Within AM05, B1 NaBr (remark: without LO-TO splitting) is found to have a highest Γ-point phonon frequency of 122 1/cm. Measurements on NaBr (Fm-3m) find a highest zone-centre phonon of 135 cm⁻¹ (film, far-infrared transmission).
rhombohedral Ba3V2O8 (R-3m, rhombohedral) was studied in MS2 (remark: without LO-TO splitting), where its highest Γ-point phonon frequency equals 868 1/cm.